Simulation summary

Rb2IrCl2Br4 in I4/mmm, no. 139, on the lattice of Cs2IrCl2Br4 | BLYP (remark: doubtful: the smearing may have much effect on the result) | net spin moment 0.07 μB/atom
Ba2OTe in P4/nmm | HSE06 | calculated E_g (direct) 2.658 eV [experiment: optical gap 3.0 eV (approximate value)]
PtTe2 in Pa-3 | PBEsol | Voigt–Reuss–Hill shear modulus 29.73 GPa | VRH Young's modulus 81.62 GPa | single-crystal elastic constant C11 145.8 GPa | single-crystal elastic constant C12 87.66 GPa | single-crystal elastic constant C44 30.15 GPa | Poisson's ratio (Hill) 0.373
Rb2KRuF6 in Fm-3m | HSE03 | net spin moment 0.10 μB/atom
Ga2S3 in R-3m, no. 166, at 6 GPa | r²SCAN+D3(BJ) | atomic volume 17.0 Å³ per atom [experiment: Ga2S3 (Cc) at ambient pressure: volume 21.34 Å³/atom (294 K, diffraction)]
AgCuBi in I4/mmm, no. 139, -1.2% uniaxial strain along [100] | r2SCAN | DOS within ~0.2 eV of E_F 0.401 states/eV per atom | strain-induced change in total energy 0.777 meV atom⁻¹ | uniaxial stress (tension positive) -0.950 GPa
PdAuIn in I4mm, no. 107 | HSE06 (remark: doubtful: it includes the strain energy of another functional's geometry) | formation energy per atom -0.45 eV atom⁻¹
TaPt3Se8 in C2/m, no. 12, -0.8% uniaxial strain along [001] | r²SCAN+D3(BJ) | maximum first-shell Ta–neighbour separation r_max 2.608 Å | strain averaged over the two transverse directions 0.343 %
Zr2WTiTe8 in C2/m, no. 12 | r²SCAN+rVV10 | length of lattice vector a 13.51 Å | unit-cell edge length b 7.638 Å | unit-cell parameter c 6.592 Å | theoretical density 7.005 g cm⁻³ | nearest-neighbor distance averaged over all atoms 2.795 Å | angle β between the conventional lattice vectors a and c 90.23 deg
PtCo2Cu2Al5 in C2/m, no. 12 | r2SCAN | theoretical density 7.082 g cm⁻³ | nearest-neighbor distance averaged over all atoms 2.435 Å | length of lattice vector a 11.95 Å | unit-cell edge length b 4.000 Å | unit-cell parameter c 6.664 Å | angle β between the conventional lattice vectors a and c 122.2 deg
Zr2VN3 in Immm, no. 71, +0.5% uniaxial strain along [100] | PBEsol | atomic volume 10.9 Å³ per atom
Cd2SnSTeSe in Cmcm, no. 63 | PET-OMat-S (machine-learned potential) | lowest zone-center optical phonon frequency (negative if imaginary) -87.00 cm^-1
WNi2 in C2/m, no. 12 | PET-OMat-S (machine-learned potential) (remark: without LO-TO splitting) | highest Γ-point phonon frequency 242 cm^-1
Sn2As2Te5 in P-3m1, no. 164, -1% biaxial strain in the (0001) plane | r²SCAN+rVV10 | atomic volume 29.5 Å³ per atom
IrGe in P63/mmc, no. 194 | HSEsol | DOS within ~0.2 eV of E_F 0.285 states/eV per atom | average v_F 9.998 10⁵ m/s | ΔE (vs. Pnma phase) 89.84 meV atom⁻¹
21R-SiC, -2% uniaxial strain along [1-100] | PBEsol | strain-induced change in total energy 6.121 meV atom⁻¹ | uniaxial stress (tension positive) -9.426 GPa
MgCu2ZnO4 in Pmm2 | rev-vdW-DF2 | net spin moment 0.07 μB/atom
CF4 phase II, at 1 GPa | LDA | atomic volume 10.4 Å³ per atom [experiment: CF4 (C2/c) at ambient pressure: volume 13.28 Å³/atom (diffraction)]
Ti3Te in Pm-3n, +2% uniaxial strain along [001], other dimensions held | r2SCAN | calculated energy gap 0.00 eV
Pb3SnHf2O9 in P4/mmm, no. 123, at 1.5 GPa | r2SCAN | atomic volume 13.7 Å³ per atom
Mg2ZnAl in P63/mmc, no. 194 | r2SCAN | atomic volume 18.9 Å³ per atom
TiRuRhAl in F-43m, no. 216, -1.2% biaxial strain in the (110) plane | HSE06 | atomic volume 13.4 Å³ per atom
SnSe, nanosheet | SevenNet-0 (machine-learned potential) (remark: without LO-TO splitting) | highest Γ-point phonon frequency 147 cm^-1
ordered Cd0.5Zn0.5Se in P3m1, no. 156, -3.6% biaxial strain in the (0001) plane | r2SCAN | strain-induced change in total energy 22.43 meV atom⁻¹ | half-trace of the in-plane stress tensor (compression negative) -3.932 GPa
Li4RhO4 in I4/m | BEEF-vdW | atomic volume 10.7 Å³ per atom
ordered Cu2GeTe0.5S0.5Se2 in Cm, no. 8, -3% biaxial strain in the (010) plane, other dimensions held | HSE12 | calculated energy gap 1.29 eV
LuAg5 in C2/m | HSE06 | atomic volume 19.2 Å³ per atom
α-NiMoO4 in C2/m, +1.6% biaxial strain in the (001) plane | MACE-MPA-0 (machine-learned potential) | atomic volume 13.0 Å³ per atom
AuAg4 in I4/m, no. 87 | SevenNet-l3i5 (machine-learned potential) | bulk modulus K 102 GPa
BaPdNiAl5 in Imm2 | r2SCAN | formation energy per atom -0.56 eV atom⁻¹
La2MnO4 in I4/mmm, no. 139 | AM05 | net spin moment 0.51 μB/atom
CaIrP in Pmc21, no. 26 | HSE03 | calculated energy gap 0.00 eV